Pt2SBr2 (space group P6222, no. 180) | PBE | magnetic moment per atom: 0.0 μB per atom
La2CuZrO6 (space group P21/c, no. 14) | r2SCAN+rVV10 | crystal density: 6.62 g/cc | atomization energy per atom: 6.76 eV atom⁻¹
LaNiSi (space group I41md) | PBE | crystal density: 6.09 g/cc | energy above the convex hull of competing phases: -28 meV per atom | atomization energy per atom: 5.24 eV atom⁻¹ | Fermi-level density of states: 0.80 per eV per atom
Cu2Cl3 (space group Imm2, no. 44) | r2SCAN+rVV10 | shear modulus: 8 GPa | Young's modulus of elasticity: 23 GPa
CrUO6 (space group Cccm, no. 66), spin-restricted | r2SCAN+U | E_f: -2.5 eV atom⁻¹
BaFe2O4 (space group F-43m, no. 216) | r2SCAN+U | cell volume per atom: 21 Å3/atom [experiment: BaFe2O4 (Cmc21): volume = 15.47 Å³/atom (diffraction)]
KMoO3 (space group Pm-3m, no. 221), compare: mixture | PBEsol | volume calculated with the PBEsol functional: 11.91 Å3/atom | PBEsol formation energy: -2.134 eV atom⁻¹ | maximum local magnetic moment (PBEsol): 0.00 μB
Fe2CuGe (space group F-43m, no. 216) | r²SCAN | largest atom-resolved magnetic moment: 2.82 μB | magnetisation μ_0M: 0.00 T | absolute value of the spin polarization at E_F: 0.0 % | energy advantage of parallel spin alignment over the best alternative arrangement: -13.6 meV per magnetic atom
Ba2CeTa2N6 (space group I4/mmm) | r2SCAN+rVV10 | E_f: -1.5 eV atom⁻¹
Rb2LiCrF5 (space group I4/mmm, no. 139) | r2SCAN+U+rVV10 | crystal density: 4.02 g/cc | energy above the convex hull of competing phases: 65 meV per atom
Fe4ZrN5 (space group R3m, no. 160) | r²SCAN | largest atom-resolved magnetic moment: 3.36 μB | magnetisation μ_0M: 0.00 T
Mn2Co2RhSb (space group P-3m1, no. 164), double counting: fixed, kelvin: 600 | PBEsol+DMFT at 600 K with a fixed double counting, paramagnetic | paramagnetic DMFT band gap: 0.0 eV | largest long-lived local moment of the paramagnet along a single axis from dynamical mean-field theory: 3.7 μB | largest instantaneous local magnetic moment along one axis from DMFT: 3.86 μB
HfTaO3N (space group P21, no. 4) | r²SCAN | E_f: -2.9 eV atom⁻¹
CsCrO2 (space group Pna21) | r2SCAN+U+rVV10 | E_f: -1.8 eV atom⁻¹
LiCrV2O4 (space group Cmmm, no. 65) | r2SCAN+U | magnetic moment per atom: 0.0 μB per atom
Ti3Mn3H (space group Fd-3m) | r²SCAN | E_f: -0.2 eV atom⁻¹